DFT results

1. GeSi3 (Pmc21), (010) surface, 6.7 Å film, hydrogen-capped: DFT (PBEsol) electron affinity 3.6 eV
2. TaZrTe3S (Pm): PET-OMat-S (machine-learned potential) (remark: doubtful: it includes the strain energy of another functional's geometry) energy of mixing from TaZrS4 and TaZrTe4 in the P2/m structure 17.23 meV/atom
3. A-La2O3, (0001) surface plane, 6.0 Å thick film: HSE06@PBE calculated smallest direct gap 5.521 eV [experimental value: La2O3 (C-form, Ia-3): optical gap 5.6 eV (film, onset of strong absorption, UV absorption edge)]
4. YSc2N3 (C2/m), Ga(Sc), 1 of 10 replaced: DFT (PBE) (remark: doubtful: it includes the strain energy of another functional's geometry) substitution energy 4.3 eV
5. W2TiMoSe8 (Pmm2): r²SCAN+D3(BJ) volume 21 Å³ per atom
6. α-SnO (P4/nmm), sheet, 2 layers: DFT-LDA electron affinity 3.8 eV [experimental value: SnO (P4/nmm): electron affinity 3.8 eV (printed film about 4 nm thick, UPS)]
7. chalcopyrite MgSiP2 (I-42d): r2SCAN meta-GGA volume 21 Å³ per atom [experimental value: volume 20.65 Å³/atom (diffraction)]
8. K2NaAlAs2 (Ibam), (010) surface plane, 7.6 Å thick film: DFT (PBE) ionization potential 2.0 eV
9. NiB (Cmcm): vdW-DF-C09 density of states within about 0.4 eV of the Fermi level 0.334 states/eV per atom
10. ThTe2I2 (C2/m): rVV10 calculated band gap 0.5 eV
11. In2Al3PAs4 (Imm2): PET-OMAD-S+D3(BJ) (machine-learned potential) bulk modulus 69 GPa
12. ScInGa2N4 (P1): DFT (PBEsol) mean distance from Sc to its 4 nearest neighbours 2.074 Å